formula, space group, functional, theoretical electronic band gap [eV], lab value
GaCl3 (gallium trichloride), C2/m, HSE06, 5.64, -
Li2PtH6 (lithium hexahydridoplatinate(IV)), Fm-3m, r²SCANh, 3.95, -
ZnMoTeO6, P21212, HSE06, 4.34, -
InAl2P3, Imm2, HSE06, 2.20, -
Ca2PdH4, I4/mmm, PBEsol, 0.00, -
YNb3S6, Cm, HSE06, 0.91, -
BaZnO2 (barium zincate), P3121, HSE06, 3.98, -
NaCuCl2, R-3m, r2SCAN, 3.21, -
Cd(OH)2 (cadmium hydroxide), P21, HSE06, 3.43, "Cd(OH)2 (P-3m1): band gap = 4.45 eV (nanostructure, 40 nm, optical absorption)"
TeO2 (tellurium dioxide), Pna21, DD-r²SCANH with spin-orbit coupling, 5.29, TeO2 (amorphous): optical gap = 3.37 eV
SnP2Se6, Fdd2, HSE06, 1.75, -
SrIBrF, C2/m, HSE06, 2.63, -
Cs2PtO, P-3m1, HSE06, 1.44, -
LiLaO(OH)2, P21, HSE06, 5.54, -
YHfO2N, R3m, HSE06, 3.34, -
Ca2PtPb, P4/mmm, LDA, 0.00, -
Mg2RuH6, Fm-3m, G0W0 with spin-orbit coupling, 4.69, -
SnCl3, R-3, HSE06, 2.73, -
BaTeO3 (barium tellurite), R3m, DD-r²SCANH with spin-orbit coupling, 2.77, "BaTeO3 (P21/m): band gap = 3.7 eV (powder, diffuse reflectance)"
ZrTiO4 (zirconium titanate), Cmm2, DD-r²SCANH with spin-orbit coupling, 4.71, "ZrTiO4 (alloy, Pbcn): band gap = 3.65 eV (diffuse reflectance at room temperature)"
Y3Mg3N5, R3m, r2SCAN, 1.40, -
dolomite-type MgSn(BO3)2, -, r2SCAN, 4.68, -
Sr4SnS5, I4/m, HSE06, 2.25, -
Cs2CaSnH6, P4mm, G0W0 with spin-orbit coupling, 1.00, -